DFT results

| crystal | symmetry | method | volume [Å³/atom] | lab value |
|---|---|---|---|---|
| cubic HgHo | Pm-3m, No. 221 | DFT (r2SCAN) | 24.8 | volume 24.51 Å³/atom (diffraction) |
| rhombohedral SrLiF3 | R-3c, No. 167 | PBE0 | 11.6 | - |
| orthorhombic CoFeNaAs2 | Pmmn, No. 59 | DFT (r2SCAN) | 18.8 | - |
| monoclinic InAu2BiO4 | C2/c, No. 15 | r2SCAN+rVV10 | 16.2 | - |
| monoclinic ReOsO4 | C2/m, No. 12 | DFT (r2SCAN) | 10.7 | - |
| tetragonal Ga3CuMn4 | I4/mmm, No. 139 | DFT (r2SCAN) | 14.2 | - |
| cubic MnAgCsF6 | F-43m, No. 216 | r2SCAN+U | 17.3 | - |
| double perovskite CrFePr2O6 | - | DFT (r2SCAN) | 11.8 | - |
| tetragonal Ni2MgK3F9 | P4/mmm, No. 123 | r2SCAN+U | 12.8 | - |
| LiI | P63/mmc | r2SCAN+rVV10 | 28.5 | LiI (Fm-3m): volume 27.00 Å³/atom (diffraction) |
| hexagonal Sn2Ni3Sm | P-62m, No. 189 | DFT (PBE) | 18.1 | - |
| monoclinic TaCsB2O6 | Cm, No. 8 | r2SCAN+rVV10 | 14.5 | TaCsB2O6 (Pmn21): volume 14.41 Å³/atom (diffraction) |
| KPbCl3 | Pm-3m | r2SCAN+rVV10 | 35.3 | - |
| rhombohedral Sn13Au6Co8Zr13 | R3, No. 146 | DFT (r2SCAN) | 20.1 | - |
| orthorhombic NiCo2CaB2 | Cmmm, No. 65 | DFT (r2SCAN) | 10.8 | - |
| GeVO3 | R3c | r2SCAN+U | 10.1 | - |
| tetragonal BiSeI | P4/nmm, No. 129 | vdW-DF3-opt2 | 31.6 | BiSeI (Pnma): volume 32.34 Å³/atom (293 K, diffraction) |
| monoclinic HfCsF5 | C2/m, No. 12 | DFT (r2SCAN) | 18.3 | - |
| orthorhombic AgNa2Sb | Cmcm, No. 63 | DFT (r2SCAN) | 26.2 | volume 26.50 Å³/atom (diffraction) |
| rhombohedral PtBaH6 | R-3m, No. 166 | DFT (PBE) | 12.3 | - |
| NbBeB | P63/mmc | DFT (PBE) | 10.1 | - |
| tetragonal SnNb3Ti4 | P4/mmm, No. 123 | DFT (PBE) | 17.8 | - |
| hexagonal Nb3TiS6 | P6322, No. 182 | DFT (r2SCAN) | 18.2 | - |
| tetragonal CrNaCl3 | I4/mcm, No. 140 | r2SCAN+U+rVV10 | 26.7 | - |
| MnP-type NiSi | Pnma, No. 62 | DFT (PBE) | 12.2 | volume 12.15 Å³/atom (diffraction) |
| tetragonal Os4GdB4 | P42/n, No. 86 | DFT (r2SCAN) | 12.6 | - |
| triclinic CsPSO6 | P1, No. 1 | r2SCAN+rVV10 | 17.6 | - |
| tetragonal BeTiAs | P4/nmm, No. 129 | r2SCAN+rVV10 | 13.5 | - |
| orthorhombic SeBr2 | Pnn2, No. 34 | r2SCAN+D4 | 31.2 | - |
| hexagonal Pt2YB | P6222, No. 180 | DFT (r2SCAN) | 16.3 | - |
| Hg2CrMoF6 | I4/mmm | DFT (PBE) | 28.2 | - |
| tetragonal V5Ge2Si | I4/mcm, No. 140 | DFT (r2SCAN) | 13.4 | - |